| Formula | Symmetry | Case | Theory | Remark | Result | experiment |
|---|---|---|---|---|---|---|
| rhombohedral Bi2Se3 | R-3m | at 6 GPa | MACE-MPA-0+D3(BJ) (machine-learned potential) | without LO-TO splitting | top zone-centre optical mode 214 cm⁻¹ | Bi2Se3 (R-3m) at ambient pressure: highest zone-centre phonon = 173 cm⁻¹ (Raman) |
| LaOF | F-43m, No. 216 | - | BLYP | - | mean atomic volume 16.6 Å3/atom | LaOF (R-3m): volume = 15.96 Å³/atom (diffraction) |
| Pd | - | - | GFN1-xTB (tight binding) | - | arithmetic mean of the Voigt and Reuss shear moduli 8.47 GPa; isotropic Young's modulus in the Voigt–Reuss–Hill (VRH) scheme 24.94 GPa; c11 151.0 GPa; c12 148.5 GPa; c44 22.56 GPa | shear modulus = 43.6 GPa (fcc, 298 K, annealed), Young's modulus = 121 GPa, C11 = 226.1 GPa (single crystal, 300 K), C12 = 176.1 GPa (0 K, adiabatic), C44 = 71.2 GPa (single crystal) |
| MoSSe | P6_3mc, No. 186 | - | optB88-vdW | - | arithmetic mean of the Voigt and Reuss shear moduli 36.03 GPa; isotropic Young's modulus in the Voigt–Reuss–Hill (VRH) scheme 88.08 GPa; c11 187.1 GPa; c12 48.92 GPa; c13 12.02 GPa | - |
| BaLaFe2O5 | Pmma | - | r2SCAN | - | net spin moment 0.07 μ_B/atom | - |
| hexagonal CrSi2 | - | - | MACE-MPA-0 (machine-learned potential) | - | arithmetic mean of the Voigt and Reuss shear moduli 138.7 GPa; isotropic Young's modulus in the Voigt–Reuss–Hill (VRH) scheme 339.7 GPa; energy relative to the P6222 phase 0.00 meV/atom; νH 0.225; polycrystalline longitudinal sound velocity 8.809 km s⁻¹; aggregate shear-wave velocity VS 5.249 km s⁻¹ | shear modulus = 153.3 GPa (single crystal), Young's modulus = 354.6 GPa (single crystal), Poisson's ratio = 0.16 (single crystal) |
| BiSb3Te6 | R3m, No. 160 | uniaxially strained by +1% along [1-100] | PBE+D3(BJ) | - | avg. transverse strain εT -0.343 % | - |
| In4SeS3 | P1, No. 1 | (001)-plane biaxial strain: +1.5%, cell clamped out of plane | r2SCAN+D3(BJ) | - | nearest-neighbor distance averaged over all atoms 2.573 Å; shortest bond length from Se to its first coordination sphere 2.662 Å; largest Se–ligand distance in the first coordination shell 2.699 Å | - |